{"compound": "In2Ga5As7", "space_group": "R3m", "method": "GFN1-xTB (tight binding)", "lowest ω_opt(Γ) (< 0 if imaginary) [cm⁻¹]": 19.21}
{"compound": "VMoCo2Si2", "space_group": "Pmn21", "system": "+0.75% biaxial strain in the (001) plane", "method": "PBEsol", "largest V–ligand distance in the first coordination shell [angstrom]": 3.203, "strain perpendicular to the (001) plane [%]": -0.574}
{"compound": "pyrochlore bismuth tin oxide", "space_group": "Fd-3m", "system": "[001] axis strained uniaxially by +1%", "method": "MACE-MPA-0 (machine-learned potential)", "volume per atom [Å^3/atom]": 14.0}
{"compound": "SSeW", "space_group": "P3m1", "experimental value": "SSeW (alloy, P63/mmc): optical gap = 1.77 eV (1 layer, micro-photoluminescence peak)", "method": "LDA", "calculated Eg^dir [eV]": 0.957}
{"compound": "In4Se3S", "system": "sheet", "method": "GLLB-SC", "hole effective mass mh* harmonically averaged over directions [m_e]": 4.510}
{"compound": "Al2Ni", "space_group": "P-3m1", "method": "LDA", "electronic density of states near the Fermi level (within about 0.2 eV) [states/eV per atom]": 0.372, "average electron speed at the Fermi level [10⁵ m/s]": 6.457}
{"compound": "LiNaNb2O6", "space_group": "R3", "system": "+1.5% (0001) biaxial strain", "method": "PBE", "remark": "doubtful: the k-points may have missed a band edge, or a crossing of bands", "electron band mass [m_e]": 1.22}
{"compound": "AlGaIn4N6", "space_group": "Cm", "system": "[001] axis strained uniaxially by +1%", "method": "PET-OMAD-S (machine-learned potential)", "volume per atom [Å^3/atom]": 13.9}